First-principles data

| Compound | Symmetry | Case | Functional | Calculated electronic band gap [eV] | measured |
|---|---|---|---|---|---|
| graphite (C) | P63/mmc | -0.75% uniaxial strain along [1-100] | HISS | 0.00 | unstrained C (graphite, P63/mmc): band gap 0.0 eV (0 K) |
| AgZnIn2 | #166 | -2.4% biaxial strain in the (0001) plane | HSE06 hybrid DFT | 0.00 | - |
| orthorhombic BaSi2 | - | -1.5% biaxial strain in the (010) plane | B1WC | 1.48 | unstrained BaSi2 (Pnma): band gap 1.3 eV |
| TaGe2 | #180 | - | HISS | 0.00 | band gap 0 eV (C40, a metal, no gap) |
| Ag5Au3 | #123 | - | SOGGA11 | 0.00 | - |
| 21R-SiC | - | - | HSE06 hybrid DFT | 2.76 | band gap 2.86 eV (21R, 4.2 K, indirect, exciton gap (exciton binding energy not added)) |
| Zn3STe2 | P3m1 | +0.5% uniaxial strain along [1-100] | GLLB-SC | 0.77 | - |
| Ti5Nb | #191 | - | HSE06 hybrid DFT | 0.00 | - |
| Al5GaP5As | #25 | - | HSE12s | 2.09 | - |
| K2LaSbTe3S | #6 | - | evGW@r2SCAN | 2.51 | - |
| C10H6Cl2N2O4 | #2 | +1% biaxial strain in the (001) plane | rVV10 | 1.29 | - |
| Zr2Mn3In | #166 | at 5 GPa | r2SCAN meta-GGA | 0.00 | - |
| C10H14FeN4O12 | P-1 | - | HSE06 hybrid DFT | 1.84 | - |
| C4H20Cl6Ir2O6 | P-1 | +3% uniaxial strain along [100], other dimensions held | HSE12 | 4.27 | - |
| MgScNO | #57 | at 4.5 GPa | DD-r2SCANH | 3.31 | - |
| Ca4As2ClI | R-3m | - | HSE06 hybrid DFT | 2.30 | - |
| GaGeS3 | #162 | - | vdW-DF3-opt2 | 0.86 | - |
| MgIn2SnAs4 | C2 | - | HSE06 hybrid DFT | 0.77 | - |
| Pd3Sn | #194 | on the lattice of Ni3Sn | DFT (PBEsol) | 0.00 | - |
| NiGeO2 | #1 | at 2 GPa | TASK | 0.30 | - |
| C6H6IP | #11 | at 2 GPa | HSE06+D3 | 3.19 | - |
| SnInBiTe4 | - | sheet | GW (G0W0 from PBE) | 0.63 | - |
| HfZr2Ni4Ge2Si2 | #71 | - | HSEsol | 0.00 | - |
| InAl5N6 | #156 | -3% biaxial strain in the (0001) plane, other dimensions held | HSE06@PBE | 2.49 | - |
| FeSi-type RuSi | P213 | - | HSE06 hybrid DFT | 0.75 | band gap 0.26 eV (electrical transport) |
| Ge4P5N3 | #146 | on the lattice of Sn4P5N3 | HSE06 hybrid DFT | 0.00 | - |
| AgCu3S2 | #166 | - | HSE06 hybrid DFT | 0.00 | - |
| Sr2Pd3MgBi4 | #115 | - | HSE06 hybrid DFT | 0.00 | - |
| CsUF6 | #148 | - | DFT-LDA | 0.58 | - |
| MoAu5 | #10 | - | HSE06 hybrid DFT | 0.00 | - |
| Zr3Co2Cu3 | #189 | - | HSE06 hybrid DFT | 0.00 | - |
| Ba2ScC4 | I4/mmm | - | r2SCAN meta-GGA | 0.00 | - |